Simulation summary

## NaMn7O7F (space group P3m1), +0.8% uniaxial strain along [0001]
DFT-PBE results
remark: not the ground state
mean transverse strain: -0.272 %

## manganese cobalt sulfide MnCoS2 (space group R-3m)
PET-OMat-S (machine-learned potential) results
shear modulus (Hill average): 42.21 GPa
Young's modulus (Hill average): 107.6 GPa
elastic constant C11: 145.8 GPa
elastic constant C12: 53.41 GPa
elastic constant C13: 44.07 GPa
elastic constant C33: 140.5 GPa

## Cs2HF (space group R-3m), +1.2% axial strain in the [0001] direction
HSE06@PBE results
calculated band gap: 4.15 eV

## GeBi2Sb2Te7 (space group P3m1)
DFT (LDA) results
volume: 31.0 Å³/atom

## D019 Ti3Sn
DFT-PBE results
density: 6.042 g/cm³
mean distance to the nearest neighbour: 2.917 Å
lattice constant a: 5.914 Å
lattice constant c: 4.759 Å
mean distance from the Ti site to its 12 nearest neighbours: 2.940 Å
expt.: density 6 g/cm³, a = 5.916, c = 4.764 Å (hexagonal D0_19, literature value)

## ruthenium iron carbide RuFe3C4 (space group R3), (11-20) in-plane biaxial strain of -1.5%
GLLB-SC results
remark: doubtful
electron effective mass: 1.32 m_e

## Mg2CdAsCl3 (space group P4/mmm)
DFT-PBE results
calculated band gap: 0.00 eV

## D022 tantalum trialuminide (space group I4/mmm), under 4 GPa pressure
DFT-PBEsol results
resistivity times mean free path, ρλ (along c): 41.58 10⁻¹⁶ Ω m²

## B2 TiZn (space group Pm-3m), (001) in-plane biaxial strain of -0.8%
PET-MAD-S 1.6 (machine-learned potential) results
remark: without LO-TO splitting
highest zone-center phonon: 227 cm-1

## BiInSb2Te6 (space group R3m)
r²SCAN+D3(BJ) results
formation energy: -0.23 eV/atom

## Ru-Cu-Al compound RuCu9Al2 (space group P-3m1)
DFT (LDA) results
remark: doubtful: it includes the strain energy of another functional's geometry
formation energy: 0.00 eV/atom

## W2SeTe3 (space group P3m1), (0001) in-plane biaxial strain of +1.2%
MS2 results
calculated smallest direct gap: 0.658 eV